DFT results

When CaSnO3 (Pm-3m) is measured, the volume is 10.97 Å³/atom (diffraction). According to r²SCAN, calcium metastannate (CaSnO₃) (R3c) has a volume of 12.6 Å³ per atom.

At the r2SCAN+rVV10 level, PbLiNa₂ (F4̄3m) shows a volume of 24.8 Å³ per atom.

According to TM, BaCaNiSbO6 (F-43m) has a volume of 12.3 Å³ per atom.

At the PBEsol level, TlAlS2 (C2/c) shows a volume of 23.9 Å³ per atom.

According to PET-MAD-S 1.6 (machine-learned potential), In₄CuAu (P4/mmm) has a volume of 22.3 Å³ per atom.

According to PBEsol, W₃TiB₄ (Pmm2) has a volume of 10.2 Å³ per atom.

In experiments on unstrained CuAlO2 (R-3m), the volume is 10.04 Å³/atom (diffraction). According to PET-OMat-S (machine-learned potential), delafossite copper aluminum dioxide (R3̄m) (+1.5% (101̄0) biaxial strain) has a volume of 10.4 Å³ per atom.

According to OFR2, Pb₄Si₃C (P3m1) has a volume of 26.6 Å³ per atom.